Calculated properties

La3Si2 [P4/mbm] / MACE-MPA-0 (machine-learned potential) / cell volume per atom 27.7 Å^3/atom
tetragonal Mg1 O6 Zn5 [P4̄m2, tetragonal] / MACE-MPA-0+D3(BJ) (machine-learned potential) / cell volume per atom 14.9 Å^3/atom
cubic Al1 Co1 Cu1 [F4̄3m, cubic] / SevenNet-l3i5 (machine-learned potential) / cell volume per atom 14.2 Å^3/atom
TaVB4 [Immm] / rSCAN / cell volume per atom 8.5 Å^3/atom
hexagonal Cd1 Pb1 [P6̄m2, hexagonal] / PW91 / cell volume per atom 28.1 Å^3/atom
monoclinic Hf1 In6 Mg1 O12 [C2, monoclinic] / PBE / cell volume per atom 15.4 Å^3/atom
orthorhombic Hf1 La2 O7 Ti1 [Imma, orthorhombic] / PBE / cell volume per atom 13.8 Å^3/atom
cubic Lu1 N4 Y3 [Pm3̄m, cubic] / PBE / cell volume per atom 14.4 Å^3/atom
hexagonal K3 P1 [P6₃/mmc, hexagonal] / PET-OMat-S (machine-learned potential) / cell volume per atom 36.3 Å^3/atom
orthorhombic ordered Sn₀.₅Ge₀.₅O₂ [Cmmm, orthorhombic] / PBE+D3 / cell volume per atom 11.2 Å^3/atom
triclinic Al1 Ga1 In2 S6 [P1, triclinic] / r2SCAN / cell volume per atom 24.6 Å^3/atom
monoclinic C2 K1 La1 O6 [Cm, monoclinic] / MACE-MPA-0+D3(BJ) (machine-learned potential) / cell volume per atom 13.9 Å^3/atom
thortveitite (Sc₂Si₂O₇) [C2/m, monoclinic] / PET-OMAD-S (machine-learned potential) / cell volume per atom 11.5 Å^3/atom [experiment: volume 11.47 Å³/atom (diffraction)]
cubic Li7 Mg1 [Im3̄m, cubic] / PBE / cell volume per atom 20.2 Å^3/atom
Sn7S2Se5 [C2/m] / PBEsol / cell volume per atom 25.6 Å^3/atom
cubic Al4 Mg1 O8 Zn1 [F4̄3m, cubic] / PBEsol / cell volume per atom 9.5 Å^3/atom